First-principles data

## ordered Hf0.5Zr1.5CN (Pmm2, no. 25)
PET-OMat-S (machine-learned potential) results
lowest zone-center optical phonon frequency (negative if imaginary): 121.3 cm^-1

## Hf2Zr2CN2 (R3m, no. 160)
PBE results
electronic DOS in a window of about ±0.2 eV centered on the Fermi energy: 0.411 states/eV per atom

## YScAl2N4 (Pmm2, no. 25), biaxially strained by -2% in the (001) plane
PBE results
average volume per atom: 11 Å³/atom

## ordered NbSe0.5Te1.5, freestanding sheet, uniaxially strained by +1.6% along a shortest lattice vector, transverse dimensions unchanged
r2SCAN results
electronic DOS in a window of about ±0.2 eV centered on the Fermi energy: 0.690 states/eV per atom
energy relative to the unstrained structure: 1.964 meV per atom
uniaxial stress (tension positive): 1.219 N/m

## HfSnS2Se2 (P3m1, no. 156)
r²SCAN+D3(BJ) results
E_form: -1.1 eV atom⁻¹

## PtFe (R-3m, no. 166), biaxially strained by -2% in the (0001) plane
PBEsol results
remark: not the ground state
magnetization M: 0.0 μ_B/atom
experiment: unstrained PtFe (L1_0, P4/mmm): saturation moment per atom = 1.7 μB (approximate value, magnetometry)

## La2Ni4Zn3Ge3 (P6/mmm), +1.2% biaxial strain in the (0001) plane
PBE results
calculated band gap Eg: 0.0 eV

## MoSnTe4 (P2/m, no. 10)
MACE-MPA-0 (machine-learned potential) results
remark: doubtful: it includes the strain energy of another functional's geometry
E_form: -0.1 eV atom⁻¹

## In4B2As3Sb3 (C2, no. 5)
PBEsol results
average volume per atom: 25 Å³/atom

## K3Mo2O7Br (P63/mmc, no. 194)
PBEsol results
lowest zone-center optical phonon frequency (negative if imaginary): 28.49 cm^-1
average high-frequency dielectric constant: 3.047
mean long-wavelength refractive index: 1.746
birefringence n∥ − n⊥ relative to the optic axis: 0.040

## α-cristobalite silicon(IV) oxide
Tersoff (force field) results
average volume per atom: 15 Å³/atom
experiment: volume = 14.11 Å³/atom (10 K, diffraction)

## ordered MoS0.5Te1.5 (P3m1, no. 156)
PBE0 results
calculated min. direct gap: 1.526 eV

## Cu2InGaO4 (P-6m2), +1.5% uniaxial strain along [0001]
SevenNet-l3i5+D3(BJ) (machine-learned potential) results
energy relative to the unstrained structure: 2.815 meV per atom
uniaxial stress (tension positive): 4.849 GPa

## WSSe (R3m), at 2 GPa
PBE+D3(BJ) results
static k value: 13

## LiPdGa2 (Fm-3m, no. 225), external pressure of 5 GPa
PBEsol results
remark: without LO-TO splitting
maximum zone-center phonon frequency (no LO-TO splitting): 384 cm^-1

## ScAlO3 (Cm), -1.6% uniaxial strain along [100]
LAK results
remark: doubtful
conduction-band effective mass: 1.68 m_e

## In3GaN4 (P3m1), +1% biaxial strain in the (0001) plane
GFN1-xTB (tight binding) results
average volume per atom: 16 Å³/atom

## Ta2PbSiGe4 (P-42m, no. 111), (001) in-plane biaxial strain of +2%, no out-of-plane cell relaxation
r2SCAN results
electronic DOS in a window of about ±0.2 eV centered on the Fermi energy: 0.636 states/eV per atom

## tetragonal monostrontium ruthenate (I4/mcm, no. 140)
HSE06 results
magnetization M: 0.4 μ_B/atom
experiment: SrRuO3 (Pnma): net moment = 0.324 μB/atom (roughly, extrapolated to 0 K, by SQUID magnetometry, on a single crystal)

## iron monoantimonide (FeSb) (P63/mmc, no. 194)
LDA results
magnetization M: 0.7 μ_B/atom

## ordered Mg0.5Cd0.25Zn0.25O (Amm2, no. 38)
PBE results
average volume per atom: 14 Å³/atom

## ordered PbS0.8Se0.2 (C2/m, no. 12)
PBE results
remark: doubtful
harmonic average of the effective mass of holes over crystal directions: 0.146 m_e

## RuCo2Ni (P4/mmm)
PBE results
average volume per atom: 12 Å³/atom

## ordered Cd0.8Zn0.2Se0.8Te0.2 (R3m, no. 160), under uniaxial strain of +2% in the [0001] direction
Stillinger-Weber (force field) results
average volume per atom: 28 Å³/atom

## B6Sb (R-3m, no. 166)
GLLB-SC results
calculated band gap Eg: 2.9 eV

## KCaZrBiO6 (F-43m), on the lattice of KCaZrNbO6
r2SCAN results
conduction-band effective mass: 0.36 m_e

## InGa2As3 (P3m1, no. 156)
PBEsol results
average volume per atom: 25 Å³/atom

## Co-åkermanite (Ca2CoSi2O7)
PBE+U results
maximum site-projected spin moment: 2.700 Bohr magnetons
experiment: ordered moment = 3.1 μB (melilite (averaged tetragonal structure), single crystal, for Co, 2 K, single-crystal neutron diffraction)

## Cu2ZrSb2 (P-3m1, no. 164)
PBEsol results
average volume per atom: 20 Å³/atom

## ordered Hf0.5Ti0.5N (P-6m2, no. 187), biaxially strained by -2% in the (10-10) plane
PBEsol results
electronic DOS in a window of about ±0.2 eV centered on the Fermi energy: 0.652 states/eV per atom
electron spin polarization in an energy window around EF: 10.18 %
maximum site-projected spin moment: 0.331 Bohr magnetons
⟨σ∥⟩ (tension positive): -13.34 GPa

## HfRh3 (Pm-3m, no. 221), (001) in-plane biaxial strain of -3.6%, no out-of-plane cell relaxation
PBEsol results
electronic DOS in a window of about ±0.2 eV centered on the Fermi energy: 0.810 states/eV per atom
mean Fermi speed: 4.692 10⁵ m/s
energy relative to the unstrained structure: 73.68 meV per atom
⟨σ∥⟩ (tension positive): -24.41 GPa

## TiGe2O6 (C222, no. 21)
MACE-MPA-0 (machine-learned potential) results
remark: without LO-TO splitting
maximum zone-center phonon frequency (no LO-TO splitting): 914 cm^-1